{"compound": "orthorhombic B₂Ru", "measured": "volume 8.97 Å³/atom (diffraction)", "method": "r2SCAN", "volume [A^3/atom]": 9.0}
{"compound": "F₆MgRa₂", "space_group": "I4/mmm, no. 139", "method": "PBEsol", "heat of formation [eV atom⁻¹]": -3.70}
{"compound": "HgMgSe₄Sn₂", "space_group": "P2/m, no. 10", "method": "PBEsol", "remark": "without LO-TO splitting", "highest optical phonon frequency at Γ [cm-1]": 208}
{"compound": "CaO₄SnSr", "space_group": "Pmc2₁, no. 26", "method": "PBEsol", "conduction-band effective mass [m0]": 0.36}
{"compound": "GeO₈SnZn₄", "space_group": "F4̄3m, no. 216", "method": "PET-MAD-S 1.6 (machine-learned potential)", "bulk modulus [GPa]": 173}
{"compound": "CuGaNi₃Zr", "space_group": "R3m, no. 160", "method": "PBEsol", "heat of formation [eV atom⁻¹]": -0.39}
{"compound": "YZr₃", "space_group": "P4/mmm, no. 123", "method": "WC", "DOS near E_F (about ±0.2 eV) [states/eV per atom]": 1.476, "average band velocity magnitude at E_F [10⁵ m/s]": 2.571}
{"compound": "BrCa₃Cl₅", "space_group": "Amm2, no. 38", "method": "HSE06", "calculated minimum direct band gap [eV]": 6.234}
{"compound": "ordered Ti₀.₇₅Zr₀.₂₅", "space_group": "P6̄m2, no. 187", "measured": "Ti0.75Zr0.25 (alloy, α (hcp), P63/mmc): band gap 0 eV (a metal, no gap)", "method": "LDA", "calculated electronic band gap [eV]": 0.00}
{"compound": "GaInSe₃", "space_group": "Cc, no. 9", "method": "PBEsol", "bulk modulus [GPa]": 27}
{"compound": "rhombohedral Sb", "space_group": "R3̄m, no. 166", "system": "under biaxial strain of +3% in the (101̄0) plane", "method": "r²SCAN+SOC", "DOS near E_F (about ±0.2 eV) [states/eV per atom]": 0.079}
{"compound": "CuGaRhTi", "space_group": "F4̄3m, no. 216", "method": "MACE-MPA-0 (machine-learned potential)", "shear modulus (VRH average) [GPa]": 32.34, "Young's modulus (Voigt–Reuss–Hill average) [GPa]": 90.82, "C11 [GPa]": 167.7, "C12 [GPa]": 152.6, "C44 [GPa]": 75.33, "Poisson's ratio (Hill)": 0.404}
{"compound": "Pb₃S₄Sn", "space_group": "R3̄m, no. 166", "method": "HSE06", "calculated electronic band gap [eV]": 0.53}
{"compound": "zinc blende SZn", "system": "uniaxial [001] strain of -2%", "measured": "unstrained SZn (F-43m): highest zone-centre phonon 276.9 cm⁻¹ (inelastic neutron scattering at room temperature)", "method": "r²SCAN+D4", "remark": "without LO-TO splitting", "highest optical phonon frequency at Γ [cm-1]": 282}
{"compound": "AlGa₂InN₆Sc₂", "space_group": "Pm, no. 6", "method": "GW (G0W0@HSE06)", "calculated electronic band gap [eV]": 2.47}
{"compound": "InAl2P2Sb", "space_group": "Cm", "method": "PET-OMAD-S (machine-learned potential)", "elastic Debye temperature θ_D [K]": 324.0}
{"compound": "BaFNaS", "space_group": "P4/nmm, no. 129", "method": "GW (G0W0@HSE06)", "calculated minimum direct band gap [eV]": 5.579}
{"compound": "MoS₂Se₂V", "space_group": "P6̄m2, no. 187", "method": "PBEsol", "DOS near E_F (about ±0.2 eV) [states/eV per atom]": 0.441, "spin polarization near E_F [%]": -39.94, "maximum atom-resolved spin moment [μB]": 0.695}
{"compound": "NbNiSn", "space_group": "P6₃/mmc, no. 194", "method": "r2SCAN", "lattice parameter along the a axis [Å]": 4.403, "unit-cell edge length c [Å]": 5.824, "density [g/cm^3]": 9.181, "average nearest-neighbor distance [Å]": 2.665}
{"compound": "FeSi2", "space_group": "Fm-3m", "system": "+1% biaxial strain in the (111) plane", "method": "r²SCAN-L", "DOS near E_F (about ±0.2 eV) [states/eV per atom]": 0.886, "average band velocity magnitude at E_F [10⁵ m/s]": 3.976, "strain energy per atom [meV/atom]": 1.449, "mean in-plane normal stress in the tension-positive convention [GPa]": 1.980}
{"compound": "PtTe", "space_group": "R-3m", "system": "-0.8% biaxial strain in the (0001) plane", "measured": "unstrained PtTe (R-3m): volume 22.65 Å³/atom (diffraction)", "method": "optB88-vdW", "volume [A^3/atom]": 24.4}
{"compound": "CdSb₄Sn₂Zn", "space_group": "I4̄, no. 82", "system": "at a pressure of 4.5 GPa", "method": "r2SCAN", "lattice parameter along the a axis [Å]": 6.255, "unit-cell edge length c [Å]": 12.51, "density [g/cm^3]": 6.121, "average nearest-neighbor distance [Å]": 2.644, "average distance from the Sb site to its 4 nearest neighbors [Å]": 2.711}
{"compound": "B₄NbZr", "space_group": "Pmma, no. 51", "system": "(2,2) superlattice", "method": "PET-OMat-S (machine-learned potential)", "shear modulus (VRH average) [GPa]": 206.7, "Young's modulus (Voigt–Reuss–Hill average) [GPa]": 484.3, "Poisson's ratio (Hill)": 0.172, "speed of sound (longitudinal, polycrystalline) [km s⁻¹]": 9.017, "polycrystalline shear wave velocity [km s⁻¹]": 5.677, "elastic Debye temperature θ_D [K]": 869.0}
{"compound": "AlCuGaTi", "space_group": "Pmmm, no. 47", "system": "using the HfCuGaAl cell parameters", "method": "LDA", "DOS near E_F (about ±0.2 eV) [states/eV per atom]": 0.471, "average band velocity magnitude at E_F [10⁵ m/s]": 4.448}
{"compound": "Be3CdZn2Se6", "space_group": "P3m1", "method": "r²SCAN+D3(BJ)-ATM", "heat of formation [eV atom⁻¹]": -0.79}
{"compound": "KRbO", "space_group": "P4/nmm", "method": "r2SCAN", "heat of formation [eV atom⁻¹]": -1.01}
{"compound": "Mg2TaO3", "space_group": "C2/m", "method": "HSE06", "heat of formation [eV atom⁻¹]": -2.00}
{"compound": "As₃In₂Na₆P", "space_group": "Cm, no. 8", "method": "AM05", "conduction-band effective mass [m0]": 0.08}
{"compound": "As₂GeSnTe₄Ti₄", "space_group": "I4̄2m, no. 121", "method": "rVV10", "volume [A^3/atom]": 21.4}
{"compound": "As₂CoLaRu", "space_group": "I4̄m2, no. 119", "method": "BLYP", "calculated electronic band gap [eV]": 0.00}
{"compound": "BaCdIn₃", "space_group": "I4̄m2, no. 119", "system": "uniaxial [100] strain of -2%", "method": "r2SCAN", "lowest optical-branch frequency at the BZ center (negative for an imaginary mode) [cm-1]": 31.89}
{"compound": "Zr4V4SnGe3", "space_group": "I4mm", "method": "r2SCAN", "volume [A^3/atom]": 17.5}